{"compound": "tetragonal Cs₂NpBr₅Cl", "space_group": "I4mm, No. 107", "method": "r2SCAN+rVV10", "density-of-states mass of conduction electrons [m0]": 13, "conduction band effective density of states Nc at 300 K [cm⁻³]": 1.2e+21, "gap to the next-higher conduction band in the same spin channel [eV]": 0.00, "valence-band hole effective mass [m0]": 22, "valence band DOS mass [m0]": 13, "valence band effective density of states Nv at 300 K [cm⁻³]": 1.2e+21}
{"compound": "CrSn3(PO4)6", "space_group": "R3", "method": "HSE06", "computed Eg^dir [eV]": 1.64, "computed Eg (with SOC) [eV]": 1.63, "computed Eg^dir (with SOC) [eV]": 1.63}
{"compound": "tetragonal Cs₄UO₅", "space_group": "I4/m, No. 87", "method": "r2SCAN", "energy above hull (E_hull) [meV/atom]": 81, "cohesive energy (E_coh) [eV/atom]": 4.57, "crystallographic density Dx [g/cm^3]": 5.96, "ΔHf (incl. SOC) [eV/atom]": -2.354}
{"compound": "rhombohedral Ba₁₂PtAg₆", "space_group": "R3̄, No. 148", "method": "r2SCAN", "Vzz(Ag) [×10²¹ V/m²]": -5.04, "asymmetry parameter of the electric field gradient at Ag": 0.88}
{"compound": "o-MoRuP", "method": "r2SCAN", "Vzz(Mo) [×10²¹ V/m²]": -7.79, "asymmetry parameter of the electric field gradient at Mo": 0.47, "Mo quadrupolar coupling constant CQ (absolute value) [MHz]": 4.14, "frequency of the uppermost Mo NQR line [MHz]": 1.19, "Vzz(Ru) [×10²¹ V/m²]": -1.31, "asymmetry parameter of the electric field gradient at Ru": 0.91}
{"compound": "orthorhombic HoNiGe₂", "space_group": "Cmcm, No. 63", "method": "r2SCAN", "ħω_p (intraband, unscreened) [eV]": 4.65, "smallest eigenvalue of the unscreened plasma frequency tensor [eV]": 3.60, "lowest plasmon energy ħω_pl [eV]": 16.78, "opaque-surface solar absorptance α_sol [%]": 44, "T_lum (film thickness 10 nm) [%]": 28, "hyperbolic bandwidth [eV]": 0.00}
{"compound": "monoclinic C₆H₁₂O₄S", "space_group": "P2₁, No. 4", "method": "r2SCAN+rVV10", "Vzz(S) [×10²¹ V/m²]": -26.5, "asymmetry parameter of the electric field gradient at S": 0.59, "S quadrupolar coupling constant CQ (absolute value) [MHz]": 44.5, "frequency of the uppermost S NQR line [MHz]": 23.5}
{"compound": "orthorhombic LiMg₃(PO₄)(P₂O₇)", "space_group": "Pnma, No. 62", "method": "r2SCAN", "volume [Å³ per atom]": 11.0, "experiment": "volume = 11.06 Å³/atom (298 K, diffraction)"}
{"compound": "Li6GeO4Br2", "space_group": "F-43m", "method": "r2SCAN", "mean Bader charge on lithium atoms [e]": 0.90, "mean Bader charge on germanium atoms [e]": 2.43, "mean Bader charge on oxygen atoms [e]": -1.50, "mean Bader charge on bromine atoms [e]": -0.90}
{"compound": "cubic Mg₆MnSe₈", "space_group": "Fm3̄m, No. 225", "method": "HSE06", "computed band gap Eg [eV]": 0.69}
{"compound": "monoclinic Na₂Ce₂NpS₆", "space_group": "C2/m, No. 12", "method": "r2SCAN+rVV10", "net magnetic moment μ [μ_B/atom]": 0.45}
{"compound": "tetragonal HfTiPdAu", "space_group": "P4mm, No. 99", "method": "r2SCAN", "average atomic basin volume of hafnium from Bader analysis [Å³]": 16.6, "average atomic basin volume of titanium from Bader analysis [Å³]": 12.3, "average atomic basin volume of palladium from Bader analysis [Å³]": 19.2, "average atomic basin volume of gold from Bader analysis [Å³]": 21.7}
{"compound": "orthorhombic Y₄Sb₃Se", "space_group": "Cmmm, No. 65", "method": "r2SCAN+rVV10", "computed Eg (with SOC) [eV]": 0.00}
{"compound": "monoclinic CrTi₅N₆", "space_group": "C2/m, No. 12", "method": "r2SCAN", "nearest-neighbour bond length d(Cr–N) [Å]": 2.07, "nearest-neighbour bond length d(Ti–N) [Å]": 2.08}
{"compound": "orthorhombic Ba₃Pd₄Sb₄", "space_group": "Pmmm, No. 47", "method": "r2SCAN+rVV10", "Fermi-level DOS including spin-orbit effects [per eV per atom]": 0.30}
{"compound": "Ca2YPt3", "space_group": "Cmmm", "method": "r2SCAN", "shear modulus μ [GPa]": 35.9, "elastic modulus (E) [GPa]": 94.3, "Poisson's coefficient ν": 0.31, "crystallographic density Dx [g/cm^3]": 9.95, "bulk modulus (K) [GPa]": 84.8, "elastic anisotropy index Aᵁ": 0.01}
{"compound": "Cs5Bi2At", "space_group": "I4/mcm", "method": "r2SCAN+rVV10", "average atomic basin volume of cesium from Bader analysis [Å³]": 44.3, "average atomic basin volume of bismuth from Bader analysis [Å³]": 64.9, "average atomic basin volume of astatine from Bader analysis [Å³]": 65.5}
{"compound": "tetragonal MnPdP", "space_group": "P4/nmm, No. 129", "method": "r2SCAN", "magnetic moment at the Mn site [μ_B]": 2.18, "magnetic moment at the Pd site [μ_B]": -0.05, "magnetic moment at the P site [μ_B]": -0.14}
{"compound": "monoclinic NaOsO₂F₂", "space_group": "P2₁/c, No. 14", "method": "r2SCAN shifted to the HSE06 gap", "computed blueshift of the absorption onset from the bandgap [eV]": 0.12, "direct-transition absorption onset at α = 10 × 10⁴ cm⁻¹ [eV]": 2.23, "direct absorption coefficient at 589 nm [per μm]": 0.00, "limiting efficiency of a 0.5-micrometre-thick solar cell based on the direct absorption spectrum [%]": 18.7}
{"compound": "monoclinic K₃Pr₂HoTe₆", "space_group": "C2/m, No. 12", "method": "HSE06", "remark": "4f levels left out", "computed Eg^dir [eV]": 2.47, "computed Eg (with SOC) [eV]": 1.59, "computed Eg^dir (with SOC) [eV]": 2.35}
{"compound": "trigonal CoNiAs₂", "space_group": "P3̄m1, No. 164", "method": "r2SCAN", "Ni quadrupolar coupling constant CQ (absolute value) [MHz]": 7.83, "frequency of the uppermost Ni NQR line [MHz]": 3.91, "Vzz(As) [×10²¹ V/m²]": 5.90, "asymmetry parameter of the electric field gradient at As": 0.06, "As quadrupolar coupling constant CQ (absolute value) [MHz]": 44.4, "frequency of the uppermost As NQR line [MHz]": 22.2}
{"compound": "tetragonal BaAu₂F₈", "space_group": "I422, No. 97", "method": "r2SCAN", "Pugh's ratio B/G": 2.81, "longitudinal sound velocity [km/s]": 2.66, "transverse elastic wave velocity vt [km/s]": 1.31, "mean sound velocity vm [km/s]": 1.47, "Debye temperature [K]": 165, "minimal lattice thermal conductivity (k_min) [W/mK]": 0.42}
{"compound": "Sc3Hf3TaN8", "space_group": "R-3m", "method": "r2SCAN", "DOS at the Fermi level [per eV per atom]": 0.14}
{"compound": "triclinic C₆H₁₀Cu₄I₄N₈S₂", "space_group": "P1̄, No. 2", "method": "r2SCAN+rVV10 shifted to the HSE06 gap", "long-wavelength refractive index": 1.98, "ε∞": 3.93, "refractive index n (λ = 589 nm)": 2.05, "static electronic birefringence": 0.140, "589 nm birefringence": 0.153, "Abbe's number": 18}